Simulation summary

1. TaWC in C2/m, monoclinic: MACE-MPA-0 (machine-learned potential) incompressibility 302 GPa
2. Ti<sub>2</sub>Al<sub>3</sub>C<sub>4</sub> in P6<sub>3</sub>/mmc, hexagonal: PET-OMAD-S (machine-learned potential) incompressibility 198 GPa
3. Tl<sub>2</sub>FBr in P4/mmm, tetragonal: LDA incompressibility 36 GPa
4. ZrNi<sub>2</sub>Sb in P6<sub>3</sub>/mmc, hexagonal: SevenNet-0 (machine-learned potential) incompressibility 142 GPa
5. cubic perovskite CsSnCl<sub>3</sub>: PBE+SOC incompressibility 23 GPa
6. Al<sub>2</sub>TaBiO<sub>8</sub> in P2, monoclinic: PET-OMAD-S (machine-learned potential) incompressibility 185 GPa
7. CsCl-type NiAl: LDA incompressibility 181 GPa; vs lab value: bulk modulus 158 GPa
8. TlGaPAs in Pmm2: GGA-PBEsol incompressibility 62 GPa